Computed values

Within DFT-PBE, yttrium monotelluride (YTe) (P-6m2) ((0001)-plane biaxial strain: +1.5%) is found to have a (0001) out-of-plane strain of -0.948 %.

platinum disulfide (PtS$_{2}$) (P-3m1) ((0001)-plane biaxial strain: +2%, cell clamped out of plane) was studied in r2SCAN+rVV10 (remark: doubtful: it relaxed to a cell whose proportions differ from the given one's by over 8%; without LO-TO splitting), where its highest-frequency Γ mode without LO–TO splitting equals 331 cm⁻¹. Experimentally, PtS2 (P-3m1) has a highest zone-centre phonon of 343 cm⁻¹ (film, Raman).

Within WC, Ti2SiGe (Pmma) is found to have a density of states within about 0.2 eV of the Fermi energy of 0.531 states/eV per atom.

Within DFT (LDA), CdZnSeTe (P3m1) is found to have an average volume per atom of 26.8 Å^3/atom.

Within MACE-MPA-0 (machine-learned potential), Pb$_{3}$Zr$_{2}$HfO$_{9}$ (Pm) is found to have an average volume per atom of 15.0 Å^3/atom.

Within DFT-r2SCAN, Sr2GaMnO5F (Pmmm) (remark: not the ground state) is found to have a magnetic moment per atom of 0.31 μ_B/atom.

Within DFT-PBEsol, MgAlCH (P4/mmm) (uniaxially strained by +0.75% along [110]) is found to have an average volume per atom of 9.9 Å^3/atom.

Within WC, NaBiZr$_{2}$O$_{6}$ (P4/mmm) (remark: doubtful) is found to have a hole effective mass m$_{h}$* harmonically averaged over directions of 1.639 m₀.

NaAgAl$_{2}$S$_{4}$ (C2/m) (at 1 GPa) was studied in DFT-PBEsol, where its average volume per atom equals 17.1 Å^3/atom.

Within SevenNet-l3i5+D3(BJ) (machine-learned potential), Sn$_{2}$LaTaO$_{6}$ (C2/m) is found to have a minimum optical phonon frequency ω$_{min}$ at the Γ point (imaginary modes negative) of -76.34 cm⁻¹.

MoW$_{3}$S$_{8}$ (Imm2) ((010)-plane biaxial strain: -3%) was studied in r2SCAN+rVV10 (remark: doubtful), where its electron effective mass equals 0.49 m₀.

tungsten diarsenide (WAs$_{2}$) (C2/m) ((010)-plane biaxial strain: -1.6%) was studied in PET-OMat-S (machine-learned potential), where its E$_{strain}$ equals 7.783 meV/atom and its mean in-plane stress (negative in compression) equals -4.568 GPa.

Within vdW-DF-cx, CuFeCr$_{4}$S$_{8}$ (F-43m) (remark: not the ground state) is found to have a magnetic moment per atom of 1.06 μ_B/atom. In experiments on Fe0.5Cu0.5Cr2S4 (alloy, F-43m), the saturation moment per atom is 0.4571 μB (4 K, SQUID magnetometry).

Within DFT-PBE, AgInPCl (P-6m2) (at 6 GPa) is found to have an a of 4.477 Å, a unit cell dimension c of 5.435 Å, a volumetric mass density of 5.088 g/cm^3, a mean distance to the closest neighbouring atom of 2.585 Å, a d$_{min}$(P–first shell) of 2.585 Å and a maximum first-shell P–neighbour separation r$_{max}$ of 2.718 Å.

Within DFT-PBEsol, Tl$_{3}$InGa$_{2}$C$_{3}$ (P-62m) is found to have a density of states within about 0.2 eV of the Fermi energy of 0.295 states/eV per atom.

BST50 (BaSrTi$_{2}$O$_{6}$) (R3m) was studied in PBE+U, where its theoretical lowest direct band-gap energy E$_{dir}$ equals 2.513 eV. As measured, BaSrTi2O6 (alloy, Pm-3m) has a smallest direct gap of 3.96 eV (film, optical transmittance).

calcium carbide-II was studied in DFT-r2SCAN, where its E$_{f}$ equals -0.22 eV per atom. Measurements on CaC2 (C11, I4/mmm) find a formation enthalpy of -59.8 kJ/mol (298 K).

Cu2Nb3S6Te (Amm2) was studied in DFT-PBEsol, where its volumetric mass density equals 5.569 g/cm^3, its mean distance to the closest neighbouring atom equals 2.366 Å, its a equals 7.817 Å, its b lattice parameter equals 9.812 Å, its unit cell dimension c equals 5.643 Å and its average nearest-neighbor distance at the 2-coordinate Cu site equals 2.302 Å.

Within DFT-HSE06, Pb2SnTiO6 (P4mm) (-3% uniaxial strain along [100]) is found to have a theoretical lowest direct band-gap energy E$_{dir}$ of 3.406 eV.

GaAlSb$_{2}$ (P-4m2) was studied in CHGNet 0.3.0 (machine-learned potential), where its elastic modulus C$_{44}$ equals 8.18 GPa, its ν$_{H}$ equals 0.436, its empirically estimated Vickers hardness equals 0.851 GPa, its aggregate compressional wave velocity V$_{P}$ equals 3.248 km s⁻¹, its transverse sound velocity v$_{t}$ of the polycrystalline aggregate equals 1.091 km s⁻¹ and its θ$_{D}$ from elastic constants equals 119.2 K. When Al0.5Ga0.5Sb (alloy, F-43m) is measured, the Knoop hardness is 335 kgf/mm² (polycrystal).

Within DFT-PBE, Al$_{3}$InP$_{4}$ (P-43m) (in the unit cell of Al$_{3}$InAs$_{4}$) is found to have a minimum optical phonon frequency ω$_{min}$ at the Γ point (imaginary modes negative) of 103.9 cm⁻¹, a mean electronic dielectric constant ε$_{∞}$ of 9.448, a long-wavelength refractive index n$_{∞}$ averaged over polarisation directions of 3.074 and an extraordinary minus ordinary refractive index of 0.000.

Within PBE0@PBE, NaLiS$_{2}$ (P6$_{3}$/mmc) (uniaxially strained by +1.6% along [1-100]) is found to have a theoretical lowest direct band-gap energy E$_{dir}$ of 2.700 eV.

6H-silicon carbide (P6$_{3}$mc) (uniaxially strained by +0.5% along [11-20]) was studied in DFT-PBE (remark: doubtful: the k-points may have missed a band edge, or a crossing of bands), where its electron effective mass equals 0.50 m₀. In experiments on unstrained SiC (6H, P63mc), the electron mass is 0.69 m_e.

HfGeSi$_{2}$O$_{8}$ (Immm) was studied in DFT-HSE06, where its theoretical lowest direct band-gap energy E$_{dir}$ equals 4.472 eV.